DFT results

half-Heusler LiMgBi (space group F4̄3m)
functional: HSE06
atomic volume: 26 Å³ per atom

Zn2GeO4 (space group I-42m)
functional: r2SCAN, for one domain at 0 K
absolute value of the piezoelectric charge constant d33 along the c axis: 0.0 pC/N

KY(TeO3)2 (space group Pnma)
functional: r2SCAN
computed Kane energy at the minimum direct band gap: 0.00 eV

LuSc₂Tc (space group Fm3̄m)
functional: r2SCAN+rVV10
ΔEf: 0.1 eV/atom

B2 LuAu
functional: LDA
magnetization M: 0.0 μB per atom

LiBeP (space group P63/mmc)
functional: HSE06, of the electrons alone, at long wavelengths
birefringence δ: 0.048
index of refraction (n): 2.905

sodium tetrafluoroaurate (NaAuF₄) (space group P4/mbm)
functional: PBEsol
atomic volume: 14 Å³ per atom
measured: NaAuF4 (I4/mcm): volume 13.90 Å³/atom (diffraction)

BST50 (BaSrTi₂O₆) (space group Cm)
functional: at 0 K, r2SCAN
maximum rij^S: 46.35 pm/V
clamped Pockels figure of merit n³r maximised over direction: 566.7 pm/V
maximum clamped n³r/ε (ε along the applied field): 10.77 pm/V

La2CuAgI (space group P-6m2)
functional: r2SCAN+rVV10
atomic volume: 29 Å³ per atom

Ba₂InGaO₅ (space group Imma)
functional: Boltzmann equation in r2SCAN
proportion of κL due to wave-like phonon tunnelling at 300 K (Boltzmann equation, r2SCAN): 26 %
κl,avg (300 K, phonon BTE, r2SCAN): 1.73 W/m-K

Cs₃Pb₂Br₂Cl₅ (space group I4/mmm)
functional: r2SCAN+rVV10
atomic volume: 38 Å³ per atom

MgRuB (space group Fddd)
functional: r2SCAN
ΔEf: -0.3 eV/atom

cadmium diarsenide (CdAs₂) (space group I4₁22)
functional: r2SCAN
atomic volume: 25 Å³ per atom

β-GaSe (space group P63/mmc)
functional: HSE06
computed Eg (direct): 1.83 eV
measured: smallest direct gap 1.97 eV (powder, diffuse reflectance)

Pb2(NO3)F3 (space group Cm)
functional: r2SCAN+rVV10
atomic volume: 14 Å³ per atom

BaSn₅ (space group P6/mmm)
functional: r2SCAN
plasma energy ħω_p (r2SCAN): 6.55 eV
ρ(300 K) for 8 nm × 8 nm wire from r2SCAN: 50.7 μΩ·cm
ρph(77 K) from Ziman's formula with r2SCAN: 13.23 μΩ·cm
phonon-limited temperature coefficient of resistivity α (r2SCAN, 300 K): 0.34 % per K
Drude relaxation time at 300 K (r2SCAN): 2.1 fs
resistivity anisotropy ρ_max/ρ_min (r2SCAN): 3.91

W2N3H (space group P63/mmc)
functional: rev-vdW-DF2
ΔEf: -0.5 eV/atom

Ba2ReO5(CN) (space group Pm)
functional: r2SCAN
high-frequency dielectric constant ε∞: 3.37

KNa₂PO₄ (space group P1̄)
functional: r2SCAN+rVV10
ΔEf: -2.4 eV/atom

Na₂GeSeCl₂ (space group P2₁/m)
functional: r2SCAN+rVV10
me*: 0.26 m_0

Ti₂ON (space group R3̄m)
functional: r2SCAN
computed bandgap: 0.0 eV

Ag₃Pb₂Mg₂F₁₁ (space group P1̄)
functional: r2SCAN
static dielectric constant: 24

rubidium tribromide (RbBr₃) (space group Pnma)
functional: r2SCAN+rVV10
magnetization M: 0.0 μB per atom

Na₃Br₃(ClO₂)₂ (space group C2/m), gap: HSE06, wavelength: 589, thickness: 500
functional: an independent-particle absorption spectrum (r2SCAN, shifted to HSE06's gap)
computed blueshift of the optical absorption onset from the electronic band gap: 0.00 eV
difference in optical absorption threshold between polarizations: 0.14 eV
linear absorption coefficient at a wavelength of 589 nm: 0.00 per μm
maximum theoretical power conversion efficiency (PCE) of a solar absorber layer 500 nm thick: 2.7 %
real refractive index (589 nm): 1.96
birefringence at a wavelength of 589 nm: 0.777

Bi₄GeTe₆S (space group P3̄m1)
functional: HSE06+D3
computed bandgap: 0.6 eV

LiCa₂SiN₃ (space group C2/m)
functional: r2SCAN
magnetization M: 0.0 μB per atom

CaBiS2I (space group C2/m)
functional: r2SCAN+rVV10
ΔEf: -1.3 eV/atom

VCrSi₄ (space group P4/mmm)
functional: r2SCAN
magnetization M: 0.0 μB per atom

In₃Nb₂MoS₆ (space group P6̄2m), wavelength: 633, thickness: 10
functional: r2SCAN, for the best-conducting or the mean polarisation
remark: above a zero of ε1 at 1.64 eV that is too damped to count
first plasmon energy Ep (best-conducting or mean polarisation): 8.70 eV

NbWO₂Cl₄ (space group P1̄)
functional: r2SCAN+rVV10
magnetization M: 0.0 μB per atom

SrHg3Bi (space group Cm)
functional: r2SCAN
mass per unit volume: 9.95 g cm⁻³
cohesive energy per atom: 1.47 eV/atom
DOS at EF: 0.19 per eV per atom

LiRaF₃ (space group R3̄m)
functional: r2SCAN+rVV10
atomic volume: 13 Å³ per atom